Calculations on the NbP(110) surface (space group #109) (7.0 Å thick film) with PET-OMAD-S (machine-learned potential) yield a γ_surf of 2.4 J m-2.

With r²SCAN, we obtain for an ultrathin sheet of Sn₂S₃Se (space group #8) (1L nanosheet) (remark: doubtful) an ionization potential of 6.5 eV.

With PET-MAD-S 1.6 (machine-learned potential), we obtain for BN (space group #42) (remark: doubtful: it includes the strain energy of another functional's geometry) a ΔHf of -1.4 eV/atom. As measured, BN (P63/mmc) has a formation enthalpy of -250 kJ/mol, or -1.3 eV/atom (298 K, NIST-JANAF thermochemical tables).

Calculations on Al₂NiTi (space group #139) with LDA yield a magnetic moment per atom of 0.0 μB per atom.

Calculations on a neutral Sb vacancy (site 1 of 3) in Al3AsSb2 (space group P-4m2) (24-atom cell, from the pure elements) with MACE-MPA-0 (machine-learned potential) yield an E_form of 2.9 eV.

With rVV10, we obtain for BAs (space group P63/mmc) a calculated band gap of 0.0 eV. Experiment gives BAs (F-43m) a band gap of 1.8 eV (approximate value).

With LDA, we obtain for the TaAlO₄(110) surface (space group #12) (7.2 Å thick film) a calculated band gap of 3.9 eV.

Calculations on the TiHfO₄(100) surface (space group #4) (9.9 Å thick film) with PBE+U yield an electron affinity χ of 4.5 eV.

With PBE, we obtain for Mg3SSe2 (space group P3m1) an a-axis length of 4.164 Å and a lattice parameter c of 10.21 Å.

With PET-MAD-S 1.6 (machine-learned potential), we obtain for K2MgZnF6 (space group Fm-3m) a V/N of 13 Å^3/atom.

Calculations on Ni₂KSe₂ (space group #139) with PBEsol yield a ΔHf of -0.5 eV/atom.

With PBEsol, we obtain for B2 NiMn (space group Pm-3m) an a-axis length of 2.870 Å, a D_calc of 7.981 g cm⁻³, a mean nearest-neighbour (NN) spacing of 2.486 Å and a minimum nearest-neighbour distance of 2.486 Å. Experimentally, it has a = 2.97 Å (β, cubic, powder, precipitate isolated from aged Fe-Ni-Mn martensite, X-ray diffraction).